crystal	symmetry	case	method	remark	result	measured
CH6BF4N3	#160	-	r²SCAN+D3(BJ)	-	cell volume per atom 8.8 Å3/atom	volume = 9.73 Å³/atom (diffraction)
MnNaCs2H6	#164	-1.5% equibiaxial strain in (0001)	AM05	-	net magnetization 0.20 Bohr magnetons per atom	-
RuNiIr6Rh4	#2	-	DFT (PBEsol)	-	ρ 17.61 g/cm3; mean distance to the closest neighbouring atom 2.643 angstrom; cell parameter a 4.645 angstrom; cell parameter along the b axis 5.353 angstrom; lattice constant c 7.063 angstrom; average distance from the Ir site to its 12 nearest neighbors 2.682 angstrom	-
Al2Hg3Se6	#146	-	HSE06 hybrid DFT	-	theoretical energy band gap 1.48 eV	-
L12 Rh3Ti	-	+2.4% equibiaxial strain in (110)	DFT (PBEsol)	-	cell volume per atom 14.2 Å3/atom	unstrained Rh3Ti (Pm-3m): volume = 13.96 Å³/atom (diffraction)
LiZn2ScO4	I-42m	on the lattice of LiZn2GaO4	r²SCAN0	-	theoretical energy band gap 5.59 eV	-
KBr3	#166	-	HSE06 hybrid DFT	-	cell parameter a 5.346 angstrom; lattice constant c 23.34 angstrom; ρ 2.404 g/cm3; mean distance to the closest neighbouring atom 2.743 angstrom	-
ZnCoMn2	#216	-	DFT-LDA	not the ground state; doubtful	max. atomic spin moment m_s 2.133 μ_B	-
Ga5InP6	#25	+1.5% [100]/[010] shear strain	DFT (PBEsol)	doubtful	average electron effective mass 0.19 m_0	-
CdI2-type TiTe2	-	-	vdW-DF2	-	cell volume per atom 31.3 Å3/atom	volume = 26.76 Å³/atom (diffraction)
CaTe	#166	-	PET-OMAD-S+D3(BJ) (machine-learned potential)	doubtful: the cell is unstable against strain in DFT	single-crystal elastic constant C11 44.48 GPa; single-crystal elastic constant C12 44.34 GPa; single-crystal elastic constant C13 3.59 GPa; single-crystal elastic constant C33 21.24 GPa; single-crystal elastic constant C44 -3.46 GPa	-
Ta6PdPt	Pm-3	-	EAM (force field)	-	cell volume per atom 18.2 Å3/atom	-